Calculated properties

When an O atom (bonded to 1 In, 1 Ga and 1 Zn; 3.07 Å from the defect) at an O vacancy (charge 0; the missing O was bonded to 2 Ga and 1 Zn; nearest metals Ga at 1.5 Å, Ga at 1.6 Å, Zn at 1.9 Å, Zn at 3.1 Å and Ga at 3.7 Å) in InGaZnO4 in a low-density amorphous state at 5.24 g/cm³ is calculated with r2SCAN (remark: such values missed their lab check; a learned potential made the glass), the quadrupole coupling C_Q of ¹⁷O is 4.74 MHz and the field-gradient asymmetry η is 0.83.

When a full inhibitor layer of 2,2,6,6-tetramethyl-3,5-heptanedione (enol) (bound by Hthd + OH* → C11H19O2* + H2O) on OH-terminated amorphous Al2O3 (7.2 OH nm⁻²) (1.11 nm² slab cell, inhibitor loading 1.8 molecules/nm²) is calculated with HSE06-D3(BJ)//r²SCAN+rVV10 (remark: r2SCAN+rVV10 missed its lab check on layers' densities and losses; one patch of a glass that a learned potential made; the slab has a lower form), the mean reaction energy per molecule is -0.94 eV and the reaction energy of putting back the most weakly held molecule is -0.90 eV.

When Au_Al–V_Al defect complex in purple plague (AuAl2) (Fm-3m, No. 225) is calculated with RPBE + transition-state theory with r²SCAN vibrations (remark: the same calculation in r2SCAN missed its lab check on diffusion in compounds), the log10 of the defect's own diffusion coefficient in cm²/s at 300 °C is -9.6.

When a Si vacancy (V_Si) in zircon-type hafnium silicate (charge +1, spin 3/2, about Cs symmetry, nucleus: Hf with 8 O at 2.11 to 2.22 Å, 4.63 Å from the atom with the most spin) is calculated with HSE06 (remark: this charge is never the stable one; a lower, rearranged state exists; the state is in doubt; the ground state is unsure), the net spin on the atom (in its Voronoi cell) is -0.013 electrons, the net p spin on the atom (in its PAW sphere) is -0.001 electrons and the net d spin on the atom (in its PAW sphere) is -0.013 electrons.

When an O atom (neighbours Ga at 1.85 Å (which has 4 O), Zn at 1.98 Å (5 O), In at 2.07 Å (4 O)) in amorphous phase of In-Ga-Zn-O with 2:3:1 cation stoichiometry (non-defective cell, melt-quench realization 2) is calculated with r2SCAN (remark: not checked against measurements; a learned potential made the glass), the initial-state O 1s binding-energy shift (relative to its element's mean in the defect-free film) is 0.58 eV.

We ran optB88-vdW//rev-vdW-DF2 on N(CH3)2_ad on the Si-terminated (112) facet of tetragonal MoSi2 in the presence of 15.7 preadsorbed silicon atoms per nm² (in-plane cell area 1.65 nm²) (remark: the same calculation in rev-vdW-DF2 missed its lab check on clean surfaces; the surface itself rearranges; the layer rearranges into a lower form than its reference; the search may have missed a lower arrangement of the layer; the layer is metastable) and found that its formation energy (against CH4(g), NH3(g) and H2(g)) is -0.28 eV.

We ran r2SCAN on a Ga atom (bonded to 4 O; 2.48 Å from the defect) at interstitial H (charge +1; as a hydroxyl; nearest metals Ga at 2.5 Å, Zn at 2.6 Å, Ga at 2.8 Å, Ga at 3.4 Å and Zn at 3.5 Å) in amorphous Ga-Zn oxide (Ga:Zn = 5:1) (remark: not checked against measurements; a learned potential made the glass; includes a lasting rearrangement of the glass; without the cell's charged background, about 0.2 eV higher per unit of positive charge; with the core hole its sign may differ) and found that its initial-state Ga 1s binding-energy shift (relative to its element's mean in the defect-free film) is 0.38 eV and its initial-state Ga 1s binding-energy shift (relative to the same atom without the defect) is 0.30 eV.

We ran r²SCAN + transition-state theory with r²SCAN vibrations on Al3Zr4 (P6/mmm, No. 191) (0.2 at% Al above stoichiometry) (remark: this method missed its lab check on diffusion in compounds; leaves out a mechanism that could be faster; a lower path may exist) and found that its Arrhenius activation energy at 300 °C of the net-transport (not tracer) diffusivity of Zr (in the basal plane) is 4.59 eV, its log10 of the net-transport (not tracer) diffusivity of Zr in cm²/s at 100 °C (in the basal plane) is -64.0, its log10 of the net-transport (not tracer) diffusivity of Zr in cm²/s at 300 °C (in the basal plane) is -42.3, its log10 of the net-transport (not tracer) diffusivity of Zr in cm²/s at 400 °C (in the basal plane) is -36.3, its prefactor of the net-transport (not tracer) diffusivity of Zr (in the basal plane) is 0.01 cm²/s and its activation volume of the net-transport (not tracer) diffusivity of Zr (in the basal plane) is 1.00 atomic volumes.

We ran r2SCAN on the Ru adatom on the Ru/Si-terminated (211) surface of CsCl-type RuSi (bulk-terminated surface) (remark: not checked against measurements; its lowest form is Ru on Si's site plus Si adatom; may include the magnetism of the slab's underside; uses lower magnetic states in which it wasn't relaxed; this ideal face wouldn't be stable in equilibrium) and found that its Vineyard attempt frequency (along [01-1]) is 90 THz and its magnitude of the saddle's imaginary frequency (along [01-1]) is 0.9 THz.

When an Ag substitutional on Al (Ag_Al) in Al3InP4 (P-43m, No. 215) (alloy with an ordered atomic arrangement) is calculated with DD-RSH-CAM, the distance from the Ag atom to its nearest neighbour, P (charge +1) is 2.46 Å, the displacement of the Ag atom from the lattice site (charge +1) is 0.11 Å, the distance from the Ag atom to its nearest neighbour, P (charge 0) is 2.49 Å, the displacement of the Ag atom from the lattice site (charge 0) is 0.02 Å, the distance from the Ag atom to its nearest neighbour, P (charge -1) is 2.49 Å and the displacement of the Ag atom from the lattice site (charge -1) is 0.01 Å.

When an ordered monolayer of the amine C12H27N (R-NH2 → RNH2*, R = dodecyl) on bare anatase TiO2(101) is calculated with r²SCAN+rVV10 on rev-vdW-DF2 geometries (remark: not checked against measurements; a small difference, which magnifies errors), the reaction energy per added molecule (on going from 2.58 to 3.45 per nm², negative if favourable) is -1.9 eV and the reaction energy per added molecule (on going from 3.45 to 5.17 per nm², negative if favourable) is -2.0 eV.

We ran r²SCAN+rVV10 on P21/c ZrO2 with 12.5% La on the cation sublattice, 3.12% compensating vacancies on the O sublattice and sequential dopant filling of adjacent (010) cation planes (indexed in the polar cell) (Zr28La4O62 supercell, zero stress) (remark: not checked against measurements) and found that its Hill bulk modulus is 174 GPa and its Hill shear modulus is 77 GPa.

We ran RPBE//rev-vdW-DF2 on an adlayer of atomic P on Cu(111) (0.9 nm² cell) and found that its mean formation energy per adsorbate (15.5 per nm², against PH3(g) and H2(g)) is -0.05 eV.

When a N interstitial defect (N_i) in monoclinic gallium oxide (μ_tot(q = +1) = 2 μB, μ_tot(q = 0) = 1 μB, q = +1 in a metastable atomic configuration) is calculated with HISS (remark: such values missed their lab check), the vertical emission energy if radiative (electron capture at charge +1) is 1.03 eV and the vertical photoionization energy (electron release from charge 0) is 4.20 eV.

We ran rev-vdW-DF2 on the Si-terminated PtSi(011) slab with S substituted at one Si site 3.1 Å below the surface (crystal axes b, a, c in order of increasing length) (remark: this method missed its lab check on pure metals) and found that its substitution energy (S taken from gaseous H2S minus H2, Si returned to solid Si) is 2.00 eV and its segregation energy (from the like site 5.1 Å deep, negative if this site is favored) is 0.25 eV.

In experiments on TlY (Pm-3m), a = 3.751 Å (diffraction). When CsCl-type TlY (Pm-3m, No. 221) is calculated with r2SCAN, the lattice constant a is 3.782 Å.